Computed values

Compound, Space group, Theory, Volume [Å³/atom], measured
Ca3Pd2In3, P-62m, r2SCAN, 24, -
Ti3CP, Cmcm, r2SCAN, 13, -
RbCdPO4, P21/m, r2SCAN, 16, -
RbNa2(O2)2, P1, r2SCAN, 15, -
NbRuAs, P-62m, r2SCAN, 15, -
K3Bi3SnTe8, R-3m, r²SCAN+rVV10, 38, -
Ta5Si3N, P63/mcm, r2SCAN, 14, -
Fr4K2BiSb, P-6m2, r²SCAN+rVV10, 53, -
Na2Tl, C2221, r2SCAN, 30, volume 30.14 Å³/atom (diffraction)
HgNO3, P21, r²SCAN+rVV10, 15, volume 15.12 Å³/atom (diffraction)
TlMgNpCl6, P-31c, r²SCAN+rVV10, 30, -
Co6Ge2C, P4/mmm, r2SCAN, 11, -
SrCdGa4O8, Imm2, r2SCAN, 13, -
MoIrZn, P4mm, r2SCAN, 14, -
Ni3(P2O7)2, P-1, r²SCAN+U+rVV10, 11, -
Y2Al3, Cmce, r2SCAN, 23, -